- ordered Ge0.6Si0.4 (Cm): LDA average distance between Si and its 4 nearest neighbours 2.377 Å
- (110) L10 PtFe surface (P4/mmm), film thickness 9.5 Å: WC magnetic moment 1.67 Bohr magnetons per atom
- ilmenite-type NaNbO3 (R-3): RPBE computed maximum gap around the Fermi energy 4.091 eV, computed HOMO-LUMO gap 4.091 eV [experiment: NaNbO3 (Pbcm): band gap = 3.48 eV]
- VZrF6 (I4/mmm), Mo_V defect, 1 of 4 replaced: GGA-PBEsol substitution energy 4.01 eV
- Janus SnSSe (P3m1): PBE+D3 (remark: doubtful: it includes the strain energy of another functional's geometry) enthalpy of formation -0.40 eV per atom
- Ga4In3ScN8 (P1): PET-MAD-S 1.6 (machine-learned potential) polycrystalline transverse sound velocity 3.443 km s⁻¹, elastic Debye temperature θD 484.0 K
- LiNbO3-type MgSiO3: GGA-PBE lowest zone-center optical phonon frequency (negative if imaginary) 269.6 cm⁻¹, average high-frequency dielectric constant 3.384, long-wavelength index of refraction (isotropic average) 1.840, Δn (ne − no) 0.011 [experiment: MgSiO3 (enstatite (orthorhombic), Pbca): size of the birefringence = 0.009; MgSiO3 (Pbca): electronic permittivity = 2.66 (along c, 60 K, polarised infrared reflectance); MgSiO3 (clinoenstatite): refractive index = 1.66 (at 589 nm, single value)]
- NbMoB4 (P6/mmm), Ta substituting for Nb, 1 in 4: WC average DOS within approximately ±0.4 eV of the Fermi level 0.379 states/eV per atom
- Sn2RbKO3 (R-3m): GGA-PBE elastic stiffness c33 33.23 GPa, elastic stiffness c44 13.21 GPa, maximum zone-centre phonon frequency ω_max of the modelled cell 656.9 cm⁻¹, ν_VRH 0.182, speed of sound (longitudinal, polycrystalline) 3.467 km s⁻¹, polycrystalline transverse sound velocity 2.162 km s⁻¹
- MnB2 (P6/mmm): r2SCAN+rVV10 (remark: not the ground state) magnetic moment 0.93 Bohr magnetons per atom [experiment: saturation moment per atom = 0.0833 μB (AlB2 type, bulk magnetic measurements)]
- GaAgBr4 (C2/m), two-dimensional crystal, 2 layers thick: PBE+D3(BJ) avg. NN distance rNN 2.589 Å, thickness t measured between outermost atomic centres 9.132 Å, mean interlayer distance 6.099 Å
- Ga2InNAs2 (P3m1), V_As^× defect (next to 4 Ga), 24-atom supercell, referenced to the pure elements: MACE-MPA-0 (machine-learned potential) defect formation enthalpy ΔHf 2.47 eV
- SnSi5C6 (P3m1), P substituting for C (site 6 of 6), 5.56% P: GGA-PBEsol (remark: doubtful) cell spin magnetic moment 0.250 μ_B, largest on-site spin moment 0.016 μ_B
- (0001) β-Si3N4 surface (P63/m), film thickness 7.3 Å: HSEsol conduction band minimum below the vacuum level 3.44 eV [experiment: Si3N4 (amorphous): electron affinity = 2 eV]
- (010) BaSeS surface (Cc), film thickness 7.4 Å: GGA-PBE computed E_gap 1.11 eV
- SnGeSeTe (R3m): r2SCAN+rVV10 (remark: doubtful: it includes the strain energy of another functional's geometry) enthalpy of formation -0.23 eV per atom
- WTaN2 (Imm2), V_W^× defect, 32 atoms per supercell: GGA-PBE average outward relaxation of the first-neighbor shell around the defect 0.080 Å, displacement d_max of the most displaced host atom 0.117 Å
- AlGaIn2O6 (R3): GGA-PBEsol elastic stiffness c33 245.2 GPa, elastic stiffness c44 77.21 GPa, maximum zone-centre phonon frequency ω_max of the modelled cell 652.8 cm⁻¹, enthalpy of mixing ΔH_mix from the R3 end members Ga3AlO6 and In3AlO6 7.328 meV per atom, ν_VRH 0.291, speed of sound (longitudinal, polycrystalline) 6.681 km s⁻¹
- (001) RuWO4 surface (P-421m), film thickness 11.3 Å: GGA-PBE conduction band minimum below the vacuum level 4.98 eV
- Ta3B2 (P4/mbm): LDA (remark: doubtful: it includes the strain energy of another functional's geometry) enthalpy of formation -0.68 eV per atom
- Hf3Zr3CN5 (Cm), neutral C-on-N antisite (site 5 of 5), 36-atom cell: GGA-PBE average DOS within approximately ±0.4 eV of the Fermi level 0.264 states/eV per atom
- Cu2InAl3 (Fmm2), neutral In-on-Cu antisite, 36-atom cell, from the pure elements: PET-MAD-S 1.6 (machine-learned potential) defect formation enthalpy ΔHf 1.78 eV
- MgZn3O4 (Imm2), (100) surface, 3.5 Å film: GGA-PBEsol conduction band minimum below the vacuum level 3.85 eV
- GaAlSbAs (Pmm2): GGA-PBE average volume per atom 26.8 Å3/atom